Experimentally, Fe2CrAl (Fm-3m) has a saturation moment per atom of 0.3952 μB (2 K, SQUID).
Task: estimate the r2SCAN result for Heusler Fe2CrAl.
Answer: largest atomic magnetic moment 2.40 Bohr magnetons, magnetic polarization J 0.00 T and absolute spin polarisation at the Fermi level 0.0 %

Q: What does r2SCAN give for CeGd2NpO6 in Pm?
A: The volume per atom is 14.9 Å3/atom.

Q: What does PBE give for LaEuMg in I4mm?
A: The calculated density is 5.08 g cm⁻³, the cohesive energy is 2.60 eV atom⁻¹ and the electronic DOS g(E_F) is 1.05 per eV per atom.

Q: What does r2SCAN give for U3BC3 in P4/mmm?
A: The formation enthalpy is -0.35 eV atom⁻¹.